Computed values

At the r²SCAN level, rhombohedral C₂NbTa (space group R3̄m) (at p = 3 GPa) shows an average DOS within approximately ±0.2 eV of the Fermi level of 0.322 states/eV per atom and a Fermi-surface average of vF of 7.902 10⁵ m/s.

At the GGA-PBEsol level, a nanosheet of NbSe₆SnZr shows an average DOS within approximately ±0.2 eV of the Fermi level of 0.286 states/eV per atom and an average in-plane Young's modulus Y2D of 49.31 N/m.

According to LDA, L12 FeNi₃ (space group Pm3̄m) (+0.5% strain applied along the [001] axis) (remark: doubtful) has an average DOS within approximately ±0.2 eV of the Fermi level of 0.827 states/eV per atom.

According to LDA, ZnAg3 (space group P63/mmc) has an average DOS within approximately ±0.2 eV of the Fermi level of 0.230 states/eV per atom.

At the r²SCAN+rVV10 level, tetragonal NbSi₂Ta (space group P4/mmm) shows an average DOS within approximately ±0.2 eV of the Fermi level of 0.582 states/eV per atom and a Fermi-surface average of vF of 5.983 10⁵ m/s.

At the r²SCAN level, BiSe3 (space group R3m) shows an average DOS within approximately ±0.2 eV of the Fermi level of 0.652 states/eV per atom and a Fermi-surface average of vF of 6.501 10⁵ m/s.

According to SCAN, monoclinic AlMo₂W (space group P2/m) (-0.8% (100) biaxial strain) has an average DOS within approximately ±0.2 eV of the Fermi level of 0.637 states/eV per atom and a Fermi-surface average of vF of 4.408 10⁵ m/s.

According to LDA, rock-salt FeO has an average DOS within approximately ±0.2 eV of the Fermi level of 0.739 states/eV per atom, a spin polarisation of the electronic states near the Fermi level of -62.00 % and a highest spin magnetic moment among all atomic sites of 3.370 Bohr magnetons. Measurements on it find an ordered moment of 4.03 μB (for Fe, for the composition Fe₀.₉₉O, at 8 K, by neutron diffraction, on a powder).